DFT results

At the DFT (PBEsol) level, Hg3ZnS3Te (space group Pm, #6) (on the lattice of Cd3ZnS3Te) (remark: without LO-TO splitting) shows an ω_max(Γ) of 311 1/cm.

According to PET-OMAD-S+D3(BJ) (machine-learned potential), MgGaAlSeS2Te (space group P1, #1) has a polycrystalline shear wave velocity of 2.210 km s⁻¹ and a Debye temperature (elastic) of 255.5 K.

At the MS2 level, Pt2AgGa (space group I4/mmm, #139) (remark: doubtful: it includes the strain energy of another functional's geometry) shows a heat of formation of -0.35 eV per atom.

According to DFT (PBEsol), CaNiC2 (space group Amm2, #38) has a bulk elastic modulus of 121 GPa.

At the r2SCAN meta-GGA level, Lu2IrNi3 (space group R-3m) (on the lattice of Sc2IrNi3) shows a mean nearest-neighbour (NN) spacing of 2.578 Å and a mean bond length between the Lu site and its 16 nearest neighbours of 2.928 Å.

At the optB88-vdW level, rock-salt InAs (space group Fm-3m) (-4.5% uniaxial strain along [110]) (remark: without LO-TO splitting) shows an ω_max(Γ) of 119 1/cm. Measurements on unstrained InAs (zinc blende, F-43m) find a highest zone-centre phonon of 217.3 cm⁻¹ (300 K, Raman).

According to DD-PBE0, Ba2AlTaO6 (space group Fm-3m) (at 5 GPa) has a calculated lowest direct bandgap of 5.540 eV.

According to TASK, Th2NSbO (space group P3m1, #156) has a calculated band gap Eg of 0.52 eV.

According to DFT (PBEsol), Ta2ZrC2Si (space group I4mm) has a heat of formation of -0.37 eV per atom.

According to DFT-LDA, Cs2KBr3 (space group P-3m1, #164) has an electron effective mass of 0.34 m₀.

At the MACE-MPA-0 (machine-learned potential) level, V4N2PAs (space group P-6m2, #187) shows a volume of 11.0 Å³ per atom.

According to WC, TaCuAl (space group P-62m, #189) has a density of states within about 0.2 eV of the Fermi energy of 0.537 states/eV per atom.

At the optPBE-vdW level, MgNbCu4 (space group F-43m, #216) shows a ν (Hill average) of 0.315, a speed of sound (longitudinal, polycrystalline) of 5.166 km s⁻¹, a polycrystalline shear wave velocity of 2.687 km s⁻¹ and a Debye temperature (elastic) of 369.4 K.

At the DFT (PBEsol) level, niobium indium carbide MAX phase shows a volume of 15.5 Å³ per atom.

At the r2SCAN meta-GGA level, LaRuGe2 (space group R-3m, #166) shows a density of states within about 0.2 eV of the Fermi energy of 0.614 states/eV per atom, an average electron speed at the Fermi level of 4.168 10⁵ m/s, a product of resistivity and electron mean free path, averaged over directions of 13.66 10⁻¹⁶ Ω m², a ρλ figure of merit for basal-plane transport of 10.96 10⁻¹⁶ Ω m² and a ρ0λ along c of 26.92 10⁻¹⁶ Ω m².

According to B3LYP, AuNO2F6 (space group P2/m, #10) (at 1 GPa) has a calculated lowest direct bandgap of 4.358 eV.

At the PET-OMat-S (machine-learned potential) level, Ca2PdRh (space group Fm-3m, #225) shows a heat of formation of -0.45 eV per atom.

According to PET-OMAD-S (machine-learned potential), MgLaAgIn (space group F-43m, #216) has a speed of sound (longitudinal, polycrystalline) of 3.022 km s⁻¹, a polycrystalline shear wave velocity of 0.904 km s⁻¹ and a Debye temperature (elastic) of 105.8 K.

According to HSE06 hybrid DFT, Rb2CdF2Br2 (space group I4/mmm, #139) (on the lattice of Rb2CdF2Cl2) has a calculated band gap Eg of 4.69 eV.

At the DFT (PBEsol) level, Cu2HgBrCl2I (space group P1, #1) (+0.8% biaxial strain in the (001) plane) (remark: without LO-TO splitting) shows an ω_max(Γ) of 246 1/cm.

At the PBEsol+DMFT level, TiGaAs (space group P4/nmm, #129) shows a long-time d-shell moment in the paramagnet (maximum over sites) of 0.178 μB, a largest instantaneous d-shell magnetic moment of 1.621 μB and a quasiparticle mass enhancement factor m*/mb of 1.157.

According to vdW-DF3-opt2, lanthanum diselenide (space group Immm, #71) (+1.5% biaxial strain in the (010) plane) has a volume of 29.5 Å³ per atom.

At the Tersoff (force field) level, SiGe (space group Fmmm) (-1.5% biaxial strain in the (001) plane) shows a volume of 22.2 Å³ per atom.

According to DFT (PBEsol), MgPdGa (space group I4mm, #107) has a bulk elastic modulus of 92 GPa.